{"formula": "O₅S₂Sm₂Ti₂", "sg": "I4/mmm", "xc": "PBEsol", "unit cell dimension a [angstrom]": 3.800, "c lattice constant [angstrom]": 22.849, "expt.": "a = 3.819, c = 22.964 Å (diffraction)"}
{"formula": "spinel tricobalt tetrasulfide", "xc": "HSE06", "unit cell dimension a [angstrom]": 9.554, "expt.": "a = 9.435 Å (D7_2)"}
{"formula": "CInZr₂ MAX phase", "sg": "P6₃/mmc", "xc": "BEEF-vdW", "unit cell dimension a [angstrom]": 3.368, "c lattice constant [angstrom]": 15.157, "expt.": "a = 3.34, c = 14.91 Å (MAX phase)"}
{"formula": "AuLaSb₂", "sg": "P4/nmm", "xc": "r²SCAN+D3", "unit cell dimension a [angstrom]": 4.428, "c lattice constant [angstrom]": 10.586, "expt.": "a = 4.434, c = 10.472 Å (tetragonal ZrCuSi2 type, powder XRD)"}
{"formula": "YCd4O(BO3)3", "sg": "Cm", "xc": "vdW-DF3-opt2", "unit cell dimension a [angstrom]": 7.932, "unit cell dimension b [angstrom]": 15.747, "c lattice constant [angstrom]": 3.492, "β angle [°]": 99.74}
{"formula": "B₁₅Na", "sg": "Imma", "xc": "B3LYP", "unit cell dimension a [angstrom]": 5.847, "unit cell dimension b [angstrom]": 10.262, "c lattice constant [angstrom]": 8.464, "expt.": "a = 5.847, b = 10.298, c = 8.415 Å (diffraction, on the paper's own axes)"}
{"formula": "orthorhombic palladium disulfide", "xc": "HSE06+D3", "unit cell dimension a [angstrom]": 5.420, "unit cell dimension b [angstrom]": 5.497, "c lattice constant [angstrom]": 7.392, "expt.": "a = 5.46, b = 5.541, c = 7.531 Å (diffraction, on the paper's own axes)"}
{"formula": "MnPSe₃ (manganese phosphorus triselenide)", "sg": "R3̄", "xc": "rVV10", "unit cell dimension a [angstrom]": 6.434, "c lattice constant [angstrom]": 19.901, "expt.": "a = 6.38, c = 20.023 Å (295 K, powder X-ray diffraction)"}
{"formula": "T′-Nd2CuO4", "sg": "I4/mmm", "xc": "revPBE+D3", "unit cell dimension a [angstrom]": 3.959, "c lattice constant [angstrom]": 12.222, "expt.": "a = 3.942, c = 12.165 Å (tetragonal, ceramic, 298 K, powder X-ray diffraction)"}
{"formula": "face-centered cubic strontium", "xc": "LDA", "unit cell dimension a [angstrom]": 5.791, "expt.": "a = 6.08 Å (fcc)"}
{"formula": "orthorhombic silicon phosphide", "xc": "vdW-DF-cx", "unit cell dimension a [angstrom]": 3.516, "unit cell dimension b [angstrom]": 20.510, "c lattice constant [angstrom]": 13.411, "expt.": "a = 3.526, b = 20.563, c = 13.666 Å (single crystal, 293 K, single-crystal X-ray diffraction, on the paper's own axes)"}
{"formula": "M'-yttrium tantalate", "sg": "P2/c", "xc": "LAK", "unit cell dimension a [angstrom]": 5.145, "unit cell dimension b [angstrom]": 5.513, "c lattice constant [angstrom]": 5.347, "β angle [°]": 96.02, "expt.": "a = 5.109, c = 5.296 Å (powder, synchrotron X-ray diffraction, on the paper's own axes)"}